{"formula": "MgHg2Zn2S5", "sg": "I-4m2", "xc": "PET-MAD-S 1.6 (machine-learned potential)", "ΔEf [eV per atom]": -0.8}
{"formula": "Al₂Pt", "sg": "I4/mcm", "xc": "GGA-PBEsol", "ΔEf [eV per atom]": -0.7, "experiment": "Al2Pt (Fm-3m): formation enthalpy -252 kJ/mol (quoted from the de Boer and Pretorius compilations)"}